First-principles data

Formula	Space group	Case	experimental value	Method	Remark	Result
CsPt2Cd3 intermetallic	P6/mmm	-	-	r2SCAN	with spin-orbit coupling	energy above competing phases 75 meV/atom
In2SbP	I-42d	-	-	HSE06+D3	-	volume 28.7 Å³/atom
Zn4B6O13	I-43m	-	-	r2SCAN	-	magnetic moment 0.00 μB/atom
Ca9YCu8O16Cl4	Cmmm	-	-	r2SCAN+rVV10	-	formation energy -2.24 eV/atom
vanadium tungsten oxide (V3W2O12)	Pbcn	-	-	r2SCAN	-	computed band gap 0.00 eV
HfBi intermetallic	P4/nmm	-	-	r2SCAN	-	bulk modulus 30 GPa
scandium hafnium oxide (Sc4Hf3O12)	P-1	-	-	HSE06	-	computed least direct gap 6.08 eV
BaSc4Os2Sn intermetallic	P4mm	-	-	r2SCAN+rVV10	-	magnetic moment 0.00 μB/atom
Hg2GeTe3Se	P-4	interstitial Cu (Cu_i)	-	r2SCAN	-	change of the cell's net moment with one Cu atom added 0.00 μB
CoAlSi2Te6	R3	-	-	r2SCAN+rVV10	-	formation energy -0.21 eV/atom
scandium hafnium nitride (ScHf5N4)	C2/m	(1 0 0) slab	-	r2SCAN	-	surface energy 1.74 J/m2
norsethite BaMg(CO3)2	R-3c	-	formation enthalpy -2351 kJ/mol, or -2.437 eV/atom (298.15 K, temperature dependence of the solubility product)	r2SCAN	-	formation energy -2.33 eV/atom
SrSiO3	P-1	-	-	r2SCAN	-	shear modulus 36 GPa; Young's modulus 93 GPa
aluminum arsenide (AlAs)	P42/mnm	-	AlAs (F-43m): cohesive energy 178 kcal/mol (four-coordinate structure); AlAs (cubic, F-43m): density 3.76 g/cm³ (300 K)	r2SCAN+rVV10	-	density 3.56 g/cm³; energy above competing phases 79 meV/atom; cohesive energy 3.93 eV/atom
Mn3(PO4)2 (1 0 -1) surface	P21/c	-	-	r2SCAN	-	surface energy 0.64 J/m2
yttrium beryllium nitride (YBe3N3)	Pm-3n	-	-	r2SCAN	-	computed band gap 1.67 eV